* Pb2SSe (R-3m), +1% biaxial strain in the (0001) plane: HSE06@PBE computed Eg^dir 0.619 eV [measured: unstrained PbS0.5Se0.5 (alloy, Fm-3m): band gap = 0.33 eV (300 K)]
* AsScSeTe2 (R3m): PET-OMAD-S+D3(BJ) (machine-learned potential) elastic tensor component C44 56.94 GPa, Poisson's ratio (Voigt–Reuss–Hill average) 0.256
* CaMgAsI (Pmm2), (001) biaxial strain, ε = +2%: HSE06@PBE computed Eg^dir 2.083 eV
* MgZnO2 (R-3m), +2% uniaxial strain along [0001]: DFT (r2SCAN) strain energy 3.530 meV/atom, longitudinal stress in uniaxial tension (+) or compression (−) 6.020 GPa
* MnFeCo2Pt2Ni2 (P4/mmm), +2.4% biaxial strain in the (001) plane, other dimensions held: DFT (PBE) density of electronic states g(E) within roughly 0.4 eV on either side of the Fermi level 0.987 states/eV per atom, spin polarisation of the electronic states near the Fermi level -33.74 %, maximum local spin moment 3.439 μB, strain energy 17.29 meV/atom, mean in-plane stress (negative in compression) 8.695 GPa
* cubic double perovskite strontium chromium rhenium oxide, (111) biaxial strain, ε = +3%: PW91 (remark: doubtful) magnetic moment per atom 0.10 μB/atom [measured: Sr2CrReO6 (Fm-3m): saturation moment per atom = 0.129 μB (film, magnetometry)]
* gallium monotelluride, two-dimensional (2D) nanosheet: PET-OMAD-S (machine-learned potential) average in-plane Young's modulus of the sheet 54.45 N/m
* InAlP2 (Ima2): DFT (PBEsol) formation enthalpy -0.37 eV per atom
* PbV2SnO6 (Fm-3m): DFT (r2SCAN) density of electronic states g(E) within roughly 0.2 eV on either side of the Fermi level 0.307 states/eV per atom, spin polarisation of the electronic states near the Fermi level 99.57 %, maximum local spin moment 1.062 μB
* RuSi2 (Fm-3m), on the lattice of CoSi2: DFT (PBE) density of electronic states g(E) within roughly 0.2 eV on either side of the Fermi level 0.605 states/eV per atom, ⟨vF⟩ 6.368 10⁵ m/s, elastic tensor component C11 316.2 GPa, elastic tensor component C12 357.3 GPa, elastic tensor component C44 -40.36 GPa
* Cd3SeTe2 (I-4m2), -3.6% strain along the [100] axis, no transverse cell relaxation: HSE06@PBE computed Eg^dir 1.240 eV
* Ba2TiNbO6 (P4/mmm), uniaxial [100] strain of +2%: DFT (PBEsol) total DOS at the Fermi energy 0.216 states/eV per atom
* elemental selenium (P3221), pressure: 4.5 GPa: PBE+D3(BJ) average volume per atom 21.5 Å3/atom [measured: Se (P21/c) at ambient pressure: volume = 29.81 Å³/atom (299 K, diffraction)]
* fluorite cadmium difluoride: DFT (LDA) (remark: doubtful: it includes the strain energy of another functional's geometry) E − E(P6222) -394.5 meV/atom
* Sn4Ge7Si (P3m1), -1.6% biaxial strain in the (0001) plane: GFN1-xTB (tight binding) strain energy 4.593 meV/atom, mean in-plane stress (negative in compression) -1.578 GPa
* Fe2Co2N (P4/mmm), pressure: 2.5 GPa: DFT (PBE) computed E_gap 0.00 eV